DFT results

GGA-PBEsol run on Al₄In₄ScY₃N₁₂ (P3m1, trigonal) finished: V/N = 11.5 A^3/atom
MEAM (force field) run on fcc Co(001) surface, 3.5 Å film finished: surface energy per unit area = 1.91 J/m^2; vs measured: Co (Fm-3m): mean surface energy = 1.95 J/m² (solid at melting point)
PBE+D3(BJ) run on PtHfS₄ (P2/m, monoclinic) finished: mean layer spacing = 5.618 angstrom
GGA-PBE run on AlInGa2O6 (R3) (remark: doubtful) finished: m_h* (harmonic average over directions) = 1.619 m₀
PET-MAD-S 1.6 (machine-learned potential) run on A15 AuTa₃ finished: V/N = 17.7 A^3/atom; vs measured: volume = 17.78 Å³/atom (diffraction)
r²SCAN run on WMoN2 (P3m1), (11-20) surface, 7.2 Å film finished: electronic DOS in a window of about ±0.2 eV centered on the Fermi energy = 0.402 states/eV per atom
r²SCAN run on 4H-SiC (P6₃mc, hexagonal) finished: a-axis length = 3.077 angstrom, c-axis lattice parameter = 10.07 angstrom, D_calc = 3.225 g cm⁻³, mean nearest-neighbour (NN) spacing = 1.884 angstrom, smallest separation between two non-hydrogen atoms = 1.883 angstrom; vs measured: a = 3.079, c = 10.073 Å (4H), density = 3.22 g/cm³ (4H, 298 K, from lattice parameters)
revPBE run on Cd₃Ca, (111) slab, about 13 Å thick finished: computed VBM–CBM gap = 0.00 eV
r²SCAN run on theta-Al2Cu (I4/mcm), (100) surface, 6.1 Å film finished: surface energy per unit area = 1.42 J/m^2
GGA-PBE run on NiO, (001) slab, about 8 Å thick, with Cd for the outermost Ni finished: electronic DOS in a window of about ±0.2 eV centered on the Fermi energy = 0.476 states/eV per atom
GGA-PBEsol run on Al₆P₃Sb₂As(100) surface (C2, monoclinic), 12.3 Å film finished: ionization potential (IP) = 5.10 eV
r²SCAN run on RhMnP₄(110) surface (P2/m, monoclinic), 9.7 Å film finished: electronic DOS in a window of about ±0.2 eV centered on the Fermi energy = 0.341 states/eV per atom, spin polarisation near the Fermi level = -50.67 %, maximum site-projected spin moment = 1.396 μ_B
SevenNet-l3i5 (machine-learned potential) run on Zn₂CdMgO₄ (Pm, monoclinic) finished: E_form = -1.61 eV/atom
GGA-PBEsol run on SnGeTe2 (R3m) finished: computed VBM–CBM gap = 0.26 eV
LDA run on NbTaLi₂O₆(010) surface (Amm2, orthorhombic), 13.3 Å film finished: electron affinity χ = 4.73 eV
r²SCAN run on CdZn₄S₄Se (Cm, monoclinic) finished: D_calc = 4.544 g cm⁻³, mean nearest-neighbour (NN) spacing = 2.362 angstrom, a-axis length = 20.36 angstrom, unit-cell edge length b = 3.905 angstrom, c-axis lattice parameter = 5.551 angstrom, lattice angle β of the conventional cell = 105.7 °